Within r²SCAN+U, NaLiMnCl4 (Imma) is found to have a computed VBM–CBM gap of 4.4 eV.
Within r2SCAN, YMgAgZn (F$\bar{4}$3m) is found to have a N_4d(E$_F$) of Y in states/(eV·Y atom) of 1.06, a N_4d(E$_F$) of Ag in states/(eV·Ag atom) of 0.052 and a N_3d(E$_F$) of Zn in states/(eV·Zn atom) of 0.009.
KNaAl2O(AsO4)2 (Pnma) was studied in r2SCAN, where its cell volume per atom equals 13 A^3/atom. Experiment gives KNaAl2O(AsO4)2 (Pnma) a volume of 12.90 Å³/atom (diffraction).
ScCmO$_4$ (P4/mmm) was studied in r2SCAN, where its Sc 3d orbital occupancy per atom equals 1.1, its occupied Sc 3d band center relative to the Fermi level equals -3.12 eV, its occupation number n_6d per Cm atom equals 1.3, its mean energy of the occupied curium 6d states measured from E$_F$ equals -3.73 eV, its occupation number n_5f per Cm atom equals 6.8 and its mean energy of the occupied curium 5f states measured from E$_F$ equals -2.24 eV.
Cu$_2$PdAl (F$\bar{4}$3m) was studied in r2SCAN, where its mean Bader effective charge Q$_B$ of Cu equals -0.19 e, its mean Bader effective charge Q$_B$ of Pd equals -1.38 e and its mean Bader effective charge Q$_B$ of Al equals 1.75 e.
Within r2SCAN, Ba$_6$Y$_3$Cu$_9$O$_{20}$ (P$\bar{1}$) is found to have an O 2p orbital occupancy per atom of 5.2 and an occupied O 2p band center relative to the Fermi level of -2.91 eV.
EuYCuSeS2 (Cmcm) was studied in r2SCAN, where its nearest-neighbour bond length d(Cu–S) equals 2.31 Å, its nearest-neighbour bond length d(Cu–Se) equals 2.47 Å, its nearest-neighbour bond length d(Y–S) equals 2.75 Å and its nearest-neighbour bond length d(Eu–S) equals 3.01 Å.
Within r²SCAN+rVV10, the 121Sb Mössbauer parameters of KSbSe$_2$ (P$\bar{1}$) is found to have a mean isomer shift δ with respect to InSb of -4.23 mm/s.
ZrTiPd2Cu2In2 (P-4m2) was studied in r2SCAN, where its Zr 4d orbital occupancy per atom equals 3.1, its occupied Zr 4d band center relative to the Fermi level equals -2.38 eV, its Ti 3d orbital occupancy per atom equals 2.9, its occupied Ti 3d band center relative to the Fermi level equals -1.81 eV, its Pd 4d orbital occupancy per atom equals 9.2 and its occupied Pd 4d band center relative to the Fermi level equals -3.62 eV.
Within r²SCAN+rVV10, AlSCl (C2/m) is found to have a nearest-neighbour bond length d(Al–Cl) of 2.10 Å and a nearest-neighbour bond length d(Al–S) of 2.28 Å.
Within HSE06, Tl$_3$Np$_2$TiS$_6$ (C2/m) is found to have a computed smallest direct band-gap energy E$_g$,dir of 1.53 eV.
Within r2SCAN, Sr$_6$IrAu$_3$ (P2$_1$/c) is found to have a density of states at the Fermi level of 0.40 per eV per atom.
Within r2SCAN, Fr2Na2IrO4 (C2/m) is found to have an average Bader volume of Fr of 35.2 Å3, an average Bader volume of Na of 8.5 Å3, an average Bader volume of Ir of 19.9 Å3 and an average Bader volume of O of 16.0 Å3.
Pt5In2S6 (P21/c) was studied in r2SCAN, where its compression modulus equals 70 GPa.
Within r2SCAN, Zr$_4$NiPd (P4/mcc) is found to have an ε″ (interband, 3 eV) of 14 and an ε″ (interband, 5 eV) of 8.7.
BaSeO$_3$ (Pnma) was studied in r2SCAN, where its E(VB) − E(VB−1) equals 0.00 eV.
Within r²SCAN+rVV10, orthorhombic Ba2MnInSe5 (Cmc21, No. 36) is found to have a Ba 5p orbital occupancy per atom of 6.0, an occupied Ba 5p band center relative to the Fermi level of -12.30 eV, a Mn 3d orbital occupancy per atom of 5.3, an occupied Mn 3d band center relative to the Fermi level of -2.93 eV, an In 5s orbital occupancy per atom of 1.0 and an occupied In 5s band center relative to the Fermi level of -5.66 eV.
Cu$_2$ScO$_4$ (I4$_1$/a) was studied in r2SCAN, where its compression modulus equals 187 GPa.
Within r2SCAN, BaRhPd$_2$Ga$_4$ (R$\bar{3}$m) is found to have a real relative permittivity (n² − k²) at 633 nm of -3.9 and an imaginary part of the dielectric constant at a wavelength of 633 nm of 14.
Within r2SCAN, LaRh$_4$B$_4$ (P4$_2$/n) is found to have a cell volume per atom of 13 A^3/atom.
Within r2SCAN, NbCo$_5$ (Cmmm) is found to have an ε″ (interband, 3 eV) of 27 and an ε″ (interband, 5 eV) of 7.9.
Within r2SCAN, Lu$_2$Ni$_2$In (P4/mbm) is found to have a resistivity–mean free path product along the worst axis of 18.0 ×10⁻¹⁶ Ω m².
Ta$_5$Fe$_6$Al (Immm) was studied in r2SCAN, where its density of states at the Fermi level equals 0.62 per eV per atom.
Within r²SCAN+rVV10, Ca4Mg[B4O6(OH)6](CO3)2 (C2/m) is found to have a mean Bader effective charge Q$_B$ of Ca of 1.65 e, a mean Bader effective charge Q$_B$ of Mg of 1.76 e, a mean Bader effective charge Q$_B$ of H of 0.56 e, a mean Bader effective charge Q$_B$ of B of 2.43 e, a mean Bader effective charge Q$_B$ of C of 2.36 e and a mean Bader effective charge Q$_B$ of O of -1.45 e.
Within HSE06, rhombohedral RbLi6IrO6 (R-3m, No. 166) is found to have a computed smallest direct band-gap energy E$_g$,dir of 1.71 eV.
Fe(N$_2$H$_5$)$_2$(SO$_4$)$_2$ (P$\bar{1}$) was studied in HSE06, where its maximum magnitude of the atomic-sphere moment μ(Fe) equals 3.50 Bohr magnetons.
TlCuF$_2$ (P2$_1$/m) was studied in HSE06, where its computed VBM–CBM gap equals 3.3 eV.
ScZr$_{14}$Nb (Amm2) was studied in r2SCAN, where its mean Bader effective charge Q$_B$ of Sc equals 1.21 e, its mean Bader effective charge Q$_B$ of Zr equals 0.04 e and its mean Bader effective charge Q$_B$ of Nb equals -1.80 e.
La$_2$TiAu$_3$Ge$_4$ (P$\bar{4}$m2) was studied in r2SCAN, where its μ$_{0M}$ equals 0.063 T and its spin polarization at the Fermi level equals 49 %.
In4As3P (P-43m) was studied in GW (G0W0@r²SCAN), where its computed VBM–CBM gap equals 0.6 eV.
Sr$_5$Ni$_2$Sb (I4/mcm) was studied in r2SCAN, where its resistivity–mean free path product along the worst axis equals 60.3 ×10⁻¹⁶ Ω m² and its degree of transport spin polarisation equals -4 %.
RbMnIO$_6$ (P312) was studied in r2SCAN, where its electron mass m* in the basal (ab) plane equals 1.8 m_0 and its conduction-band effective mass along c equals 23 m_0.